Computed values

Compound, Space group, Case, Method, Remark, Result, experiment
ordered Sn0.2Ge0.4Si0.4, Cm, -, r2SCAN meta-GGA, -, lowest ω_opt(Γ) (< 0 if imaginary) 55.81 cm^-1, -
Cs2SeN2, R-3m, -, DFT (PBEsol), -, lowest ω_opt(Γ) (< 0 if imaginary) 59.42 cm^-1, -
La2AgIn3, P3m1, under an applied pressure of 1.5 GPa, HSE06 hybrid DFT, -, lowest ω_opt(Γ) (< 0 if imaginary) 77.93 cm^-1, -
Hf3PtS3Se5, P3m1, +2% (0001) biaxial strain, rVV10, -, lowest ω_opt(Γ) (< 0 if imaginary) 16.42 cm^-1, -
AlCl2I, C2/m, constrained to the GaCl2I lattice, CAM-B3LYP, -, calculated bandgap 7.65 eV, -
wurtzite CdO, P6_3mc, +1.5% (10-10) biaxial strain, HSE06 hybrid DFT, -, volume per atom 16.5 Å^3/atom, unstrained CdO (Fm-3m): volume 12.94 Å³/atom (diffraction)
Sr2LaFeO6, Fm-3m, -, r2SCAN meta-GGA, not the ground state, magnetization M 0.30 μB per atom, -
w-BN, -, sheared by +3.38% between the [1-100] and [11-20] axes, DFT-LDA, -, lowest ω_opt(Γ) (< 0 if imaginary) 473.5 cm^-1; mean clamped-ion dielectric constant 4.581; directionally averaged long-wavelength refractive index 2.140, "unstrained BN (phase not stated): electronic permittivity 4.5, refractive index 2.117 (at 589 nm, cation coordination 4, mean if anisotropic)"
TaVGe, P4/nmm, -, optB88-vdW, -, N(E) within ~0.2 eV of EF 0.600 states/eV per atom, -
Ca2ScO3, Immm, -, DFT (PBEsol), -, lowest ω_opt(Γ) (< 0 if imaginary) 204.3 cm^-1; λep 0.349; electron mean free path at 300 K 7.381 nm, -
Pb2MgSnTe4, P4mm, -, DFT (PBEsol), -, lowest ω_opt(Γ) (< 0 if imaginary) 16.05 cm^-1, -
Cs2TeS2, Cmc21, -, HISS, -, shear sound speed (polycrystalline) 1.393 km/s; elastic Debye temperature θD 138.4 K, -
ordered In0.75Ga0.25Sb0.25As0.75, R3m, -, HSE06 hybrid DFT, -, "calculated direct gap Eg,dir 0.297 eV", -
Ag2CuPS4, I-4, -, PET-OMAD-S (machine-learned potential), -, lowest ω_opt(Γ) (< 0 if imaginary) 30.64 cm^-1; average κL at 300 K 0.655 W m⁻¹ K⁻¹; in-plane (⊥ c) lattice thermal conductivity at 300 K 0.666 W m⁻¹ K⁻¹; c-axis phonon thermal conductivity κph at T = 300 K 0.634 W m⁻¹ K⁻¹; average κL at 300 K (isotopically pure) 0.656 W m⁻¹ K⁻¹, -
RuCuO3, Pmmm, -, DFT-LDA, -, N(E) within ~0.2 eV of EF 0.620 states/eV per atom, -
VRh, P4/mmm, -, HSE06 hybrid DFT, -, lowest ω_opt(Γ) (< 0 if imaginary) 182.7 cm^-1, -
Sc3Rh3Ge2Si, P-62m, -, WC, -, calculated bandgap 0.00 eV, -
SmIr2Sn2, I4/mmm, -, HSE06 hybrid DFT, -, volume per atom 22.1 Å^3/atom, -
BaHfSb2O8, C2/m, constrained to the BaHfAs2O8 lattice, r2SCAN meta-GGA, -, mean nearest-neighbour distance 1.947 Å; avg. NN distance at the Sb site (4 neighbors) 1.864 Å, -
CsLaSe2O8, P-3m1, -, r2SCAN meta-GGA, doubtful, directional harmonic mean hole mass ⟨1/mh*⟩⁻¹ 2.826 m₀, -
rock-salt CdS, Fm-3m, "+1% uniaxial strain along [110], other dimensions held", PET-MAD-S 1.6+D3(BJ) (machine-learned potential), -, "strain energy 0.783 meV atom⁻¹; uniaxial stress (+ tensile, − compressive) 1.275 GPa", -
ZrPtGe, P63mc, -, DFT (PBEsol), -, N(E) within ~0.2 eV of EF 0.261 states/eV per atom; G_Hill 68.01 GPa; Young's modulus (Voigt–Reuss–Hill average) 178.3 GPa; second-order elastic constant C11 274.7 GPa; second-order elastic constant C12 153.1 GPa; second-order elastic constant C13 98.61 GPa, -
BaCd2N2, P-3m1, -, GAM, -, volume per atom 19.5 Å^3/atom, -
V5Mo2, I4/mmm, under an applied pressure of 2.5 GPa, PET-OMAD-S (machine-learned potential), -, lowest ω_opt(Γ) (< 0 if imaginary) 53.99 cm^-1, -